First-principles data

| Formula | Space group | Case | measured | Functional | Remark | Result |
|---|---|---|---|---|---|---|
| Mg3MnO4 | Cmmm | - | - | N12 | - | calculated widest DOS gap near the Fermi level EF 1.465 eV; calculated E_LUMO − E_HOMO 1.465 eV |
| Sr2ZrO4 (010) surface | Pbam | 15.3 Å film | - | HSE | - | ionization energy 5.19 eV |
| D019 WIr3 | P63/mmc | - | - | r2SCAN-L | doubtful: it includes the strain energy of another functional's geometry | ΔEf -0.32 eV/atom |
| BaMn2PAs | I4mm | Te-on-As substitution, 1 in 5 | - | r²SCAN | - | spin polarization around the Fermi energy -30.12 %; total magnetic moment per cell 44.61 Bohr magnetons; maximum spin magnetic moment on a single atom 4.117 Bohr magnetons |
| NbW3 (110) surface | Fm-3m | 6.7 Å film | - | HSE | doubtful: it includes the strain energy of another functional's geometry | surface energy σ 3.60 J/m² |
| TaMoSi (010) surface | Ima2 | 9.0 Å film | - | HSE | doubtful: it includes the strain energy of another functional's geometry | surface energy σ 3.27 J/m² |
| CaNi4O8 | R-3m | - | - | r2SCAN+rVV10 | - | maximum spin magnetic moment on a single atom 1.690 Bohr magnetons |
| D019 Ti3Al | - | - | formation enthalpy -100 kJ/mol | PET-MAD-S 1.6 (machine-learned potential) | - | ΔEf -0.32 eV/atom |